First-principles data

TiReTe4 (Pmmn, orthorhombic) by r²SCAN+rVV10 → V/N 26.1 Å³/atom
Mo2ReS4Se2 (Cm), at 1 GPa by r²SCAN+D3(BJ) → V/N 18.3 Å³/atom
Ag8Cd (I4/mmm, tetragonal) by PET-MAD-S 1.6 (machine-learned potential) → V/N 17.7 Å³/atom
C9H8INO2S (P-1, triclinic), 1.5 GPa by r²SCAN+D3(BJ) → V/N 10.8 Å³/atom [experimental value: C9H8INO2S (P-1) at ambient pressure: volume 12.69 Å³/atom (298 K, diffraction)]
rosiaite (lead metaantimonate), 2.5 GPa by WC → V/N 14.7 Å³/atom [experimental value: PbSb2O6 (P-31m) at ambient pressure: volume 14.54 Å³/atom (diffraction)]
Sc3Sb2Te (P-3m1, trigonal) by LDA → V/N 23.8 Å³/atom
Zr2Ta2C3 (C2/m, monoclinic), 1.5 GPa by PBEsol → V/N 13.3 Å³/atom
cubic sodium niobate, 4 GPa by WC → V/N 12.1 Å³/atom [experimental value: NaNbO3 (Pm-3m) at ambient pressure: volume 12.24 Å³/atom (diffraction)]
Ta5S8 (C2/m, monoclinic) by rev-vdW-DF2 → V/N 17.9 Å³/atom
PbZnSSe (P63mc, hexagonal) by r2SCAN → V/N 28.3 Å³/atom
MnIn (P4/mmm, tetragonal) by LDA → V/N 16.1 Å³/atom
PuOs2 (Fd-3m, cubic) by r2SCAN (remark: doubtful) → V/N 18.0 Å³/atom [experimental value: volume 17.79 Å³/atom (diffraction)]
MgIn2SiN4 (I-42m) by MACE-MPA-0+D3(BJ) (machine-learned potential) → V/N 12.9 Å³/atom
Ru2Pd3Pt3 (C222, orthorhombic) by PBEsol → V/N 14.3 Å³/atom
Co4PtNi4 (I4/mmm, tetragonal), under uniaxial strain of -1.2% in the [100] direction by PBEsol → V/N 10.9 Å³/atom
KCr2F7 (Cmmm, orthorhombic) by PET-OMat-S (machine-learned potential) (remark: not the ground state) → V/N 13.6 Å³/atom
Cr7Ir (P4/mmm) by PBEsol (remark: doubtful) → V/N 11.7 Å³/atom
Mg6Pt2Ag (P-3m1, trigonal) by PBEsol → V/N 17.5 Å³/atom
Ni3Fe3Cu2 (Cmmm, orthorhombic) by HSE06 → V/N 11.9 Å³/atom
NbPdSi (Pnma, orthorhombic), ε_biax = -2.4% in the (010) plane by PET-OMAD-S (machine-learned potential) → V/N 14.5 Å³/atom
CaMg5Se6 (C2/m, monoclinic), ε_biax = -0.8% in the (100) plane by HSE06 → V/N 21.1 Å³/atom
Zr3SSe5 (Cm) by r²SCAN+D3(BJ) → V/N 25.1 Å³/atom
Co3Ni (P-6m2, hexagonal), ε_biax = +1% in the (0001) plane by PET-OMat-S (machine-learned potential) → V/N 10.9 Å³/atom
Zr2FeGaC (P4/mmm) by PBEsol (remark: not the ground state) → V/N 15.1 Å³/atom
Ba3InO (Pm-3m, cubic) by PBEsol → V/N 31.8 Å³/atom
Pd6SbTe2 (I4mm, tetragonal), ε_biax = +1% in the (001) plane by PBEsol → V/N 18.7 Å³/atom
LaZrPd6 (P4/mmm, tetragonal), under uniaxial strain of -0.75% in the [100] direction by PBEsol → V/N 16.7 Å³/atom
NaZn4As3 (R-3m, rhombohedral), under uniaxial strain of -0.8% in the [11-20] direction by PBEsol → V/N 19.8 Å³/atom [experimental value: unstrained NaZn4As3 (R-3m): volume 20.61 Å³/atom (200 K, diffraction)]
Pt4GeTe5 (R-3m, rhombohedral) by PET-OMat-S (machine-learned potential) → V/N 22.5 Å³/atom
Ga4Al4P5As3 (Pmm2, orthorhombic), 2 GPa by SevenNet-0 (machine-learned potential) → V/N 21.2 Å³/atom
ScAgSn2Se4 (P1, triclinic) by r2SCAN → V/N 24.8 Å³/atom
Hf3ZrS8 (R-3m, rhombohedral), under uniaxial strain of +1.2% in the [1-100] direction by HSE06+D3 → V/N 23.5 Å³/atom